DFT results

As1 Sc2 Y1 (Cmcm)
functional: r2SCAN
shear modulus G: 46.0 GPa
Young's modulus (Y): 114 GPa
Poisson's ratio: 0.24
crystal density: 4.50 g/cm^3
bulk modulus: 72.0 GPa
A^U: 0.22

Ca5 Ga1 (P4/mmm)
functional: r2SCAN
shear modulus G: 14.6 GPa
Young's modulus (Y): 35.9 GPa
Poisson's ratio: 0.23
crystal density: 2.05 g/cm^3
bulk modulus: 21.9 GPa
A^U: 1.1

KNiH9C2O10 (P-1)
functional: r2SCAN+U
shear modulus G: 19.0 GPa
Young's modulus (Y): 49.1 GPa
Poisson's ratio: 0.29
crystal density: 2.35 g/cm^3
bulk modulus: 33.1 GPa
A^U: 1.7

Mo2 Ti3 V4 (C2/m)
functional: r2SCAN
shear modulus G: 55.7 GPa
Young's modulus (Y): 148 GPa
Poisson's ratio: 0.33
crystal density: 6.57 g/cm^3
bulk modulus: 146 GPa
A^U: 0.45

Zn-kapellasite (Cu3Zn(OH)6Cl2)
functional: r2SCAN+rVV10
shear modulus G: 26.3 GPa
Young's modulus (Y): 67.8 GPa
Poisson's ratio: 0.29
crystal density: 3.72 g/cm^3
bulk modulus: 50.1 GPa
A^U: 0.58

Mo5 Sc1 W4 (P4/mmm)
functional: r2SCAN
shear modulus G: 110 GPa
Young's modulus (Y): 285 GPa
Poisson's ratio: 0.29
crystal density: 12.9 g/cm^3
bulk modulus: 231 GPa
A^U: 0.23

Fe1 S1 Se1 (P21/c)
functional: r2SCAN
shear modulus G: 116 GPa
Young's modulus (Y): 272 GPa
Poisson's ratio: 0.17
crystal density: 6.18 g/cm^3
bulk modulus: 138 GPa
A^U: 0.21

Nb1 O32 Ti15 (P-4m2)
functional: r2SCAN+U
shear modulus G: 61.9 GPa
Young's modulus (Y): 168 GPa
Poisson's ratio: 0.36
crystal density: 3.96 g/cm^3
bulk modulus: 188 GPa
A^U: 0.60

C28H22Ag2Cl2O8 (P-1)
functional: r2SCAN+rVV10
shear modulus G: 5.0 GPa
Young's modulus (Y): 13.5 GPa
Poisson's ratio: 0.36
crystal density: 2.09 g/cm^3
bulk modulus: 15.9 GPa
A^U: 4.0

Ba1 Ga2 Ni1 Zn1 (P4/mmm)
functional: r2SCAN
shear modulus G: 37.9 GPa
Young's modulus (Y): 95.0 GPa
Poisson's ratio: 0.25
crystal density: 6.37 g/cm^3
bulk modulus: 64.5 GPa
A^U: 1.2

Sr(OH)2·H2O (Pmc21)
functional: r2SCAN+rVV10
shear modulus G: 23.1 GPa
Young's modulus (Y): 60.6 GPa
Poisson's ratio: 0.31
crystal density: 3.16 g/cm^3
bulk modulus: 51.7 GPa
A^U: 0.63

Fe2NiGa (F-43m)
functional: r2SCAN
shear modulus G: 83.5 GPa
Young's modulus (Y): 217 GPa
Poisson's ratio: 0.30
crystal density: 8.52 g/cm^3
bulk modulus: 178 GPa
A^U: 2.1

Ag1 Ba2 Bi3 (Pmm2)
functional: r2SCAN+rVV10
shear modulus G: 7.2 GPa
Young's modulus (Y): 20.4 GPa
Poisson's ratio: 0.40
crystal density: 7.64 g/cm^3
bulk modulus: 32.9 GPa
A^U: 19

BaB4O7 (barium tetraborate) (Pnma)
functional: r2SCAN
shear modulus G: 127 GPa
Young's modulus (Y): 307 GPa
Poisson's ratio: 0.21
crystal density: 4.55 g/cm^3
bulk modulus: 174 GPa
A^U: 0.07
observed: BaB4O7 (monoclinic, P21/c): density 3.57 g/cm³ (single crystal)

Hf3Al (Pm-3m)
functional: r2SCAN
shear modulus G: 70.7 GPa
Young's modulus (Y): 175 GPa
Poisson's ratio: 0.24
crystal density: 11.6 g/cm^3
bulk modulus: 113 GPa
A^U: 0.47

Ca2CoPdO5 (Cmc21)
functional: r2SCAN+U
shear modulus G: 49.8 GPa
Young's modulus (Y): 131 GPa
Poisson's ratio: 0.32
crystal density: 5.18 g/cm^3
bulk modulus: 108 GPa
A^U: 2.5

Co1 Rh1 Si2 Y1 (I-4m2)
functional: r2SCAN
shear modulus G: 99.2 GPa
Young's modulus (Y): 247 GPa
Poisson's ratio: 0.24
crystal density: 6.62 g/cm^3
bulk modulus: 160 GPa
A^U: 0.19

Al1 Co2 Mg2 (Immm)
functional: r2SCAN
shear modulus G: 33.6 GPa
Young's modulus (Y): 89.0 GPa
Poisson's ratio: 0.32
crystal density: 4.16 g/cm^3
bulk modulus: 81.1 GPa
A^U: 1.0

Sr2Mn2P2N (C2/m)
functional: r2SCAN
shear modulus G: 43.9 GPa
Young's modulus (Y): 107 GPa
Poisson's ratio: 0.22
crystal density: 4.50 g/cm^3
bulk modulus: 63.7 GPa
A^U: 0.37

Bi1 Os1 Se1 (P21/c)
functional: r2SCAN
shear modulus G: 83.1 GPa
Young's modulus (Y): 206 GPa
Poisson's ratio: 0.24
crystal density: 12.4 g/cm^3
bulk modulus: 130 GPa
A^U: 0.32
observed: density 12.54 g/cm³ (arsenopyrite type, 298 K, X-ray density)

Au2 In1 Zr2 (P4/mbm)
functional: r2SCAN
shear modulus G: 45.4 GPa
Young's modulus (Y): 122 GPa
Poisson's ratio: 0.35
crystal density: 11.1 g/cm^3
bulk modulus: 135 GPa
A^U: 2.0

PdSnSb (P21/c)
functional: r2SCAN
shear modulus G: 38.7 GPa
Young's modulus (Y): 101 GPa
Poisson's ratio: 0.31
crystal density: 8.36 g/cm^3
bulk modulus: 85.3 GPa
A^U: 1.9

C8H18Cu3N12O6S2 (P-1)
functional: r2SCAN+rVV10
shear modulus G: 6.9 GPa
Young's modulus (Y): 17.7 GPa
Poisson's ratio: 0.29
crystal density: 1.99 g/cm^3
bulk modulus: 13.2 GPa
A^U: 2.8

YSi (Cmcm)
functional: r2SCAN
shear modulus G: 65.9 GPa
Young's modulus (Y): 159 GPa
Poisson's ratio: 0.20
crystal density: 4.45 g/cm^3
bulk modulus: 88.9 GPa
A^U: 0.23
observed: YSi (Bf, Cmcm): density 4.5 g/cm³

Zr6NS (R32)
functional: r2SCAN
shear modulus G: 49.0 GPa
Young's modulus (Y): 130 GPa
Poisson's ratio: 0.33
crystal density: 6.14 g/cm^3
bulk modulus: 125 GPa
A^U: 0.26

NbFe4Ga (F-43m)
functional: r2SCAN
shear modulus G: 87.2 GPa
Young's modulus (Y): 221 GPa
Poisson's ratio: 0.27
crystal density: 8.17 g/cm^3
bulk modulus: 159 GPa
A^U: 0.23

Al3 Cu2 Pd1 Sc2 Zr1 (Amm2)
functional: r2SCAN
shear modulus G: 52.9 GPa
Young's modulus (Y): 138 GPa
Poisson's ratio: 0.30
crystal density: 5.39 g/cm^3
bulk modulus: 117 GPa
A^U: 0.73

SrPtAs (P63/mmc)
functional: r2SCAN
shear modulus G: 34.4 GPa
Young's modulus (Y): 90.4 GPa
Poisson's ratio: 0.31
crystal density: 8.36 g/cm^3
bulk modulus: 75.3 GPa
A^U: 0.47

Be1 Ge2 O7 Sr2 (P-421m)
functional: r2SCAN
shear modulus G: 51.1 GPa
Young's modulus (Y): 131 GPa
Poisson's ratio: 0.28
crystal density: 4.56 g/cm^3
bulk modulus: 101 GPa
A^U: 0.19

Co6 F11 O1 (Amm2)
functional: r2SCAN+U
shear modulus G: 34.2 GPa
Young's modulus (Y): 93.5 GPa
Poisson's ratio: 0.37
crystal density: 4.66 g/cm^3
bulk modulus: 117 GPa
A^U: 5.7

Ge1 La1 Pt1 (I41md)
functional: r2SCAN
shear modulus G: 32.9 GPa
Young's modulus (Y): 89.7 GPa
Poisson's ratio: 0.36
crystal density: 9.76 g/cm^3
bulk modulus: 107 GPa
A^U: 0.16
observed: bulk modulus 144 GPa (tetragonal, non-centrosymmetric ordered alpha-ThSi2 type, 300 K, high-pressure synchrotron powder XRD)

NdPdAs (P63/mmc)
functional: r2SCAN
shear modulus G: 43.7 GPa
Young's modulus (Y): 115 GPa
Poisson's ratio: 0.32
crystal density: 8.39 g/cm^3
bulk modulus: 101 GPa
A^U: 0.18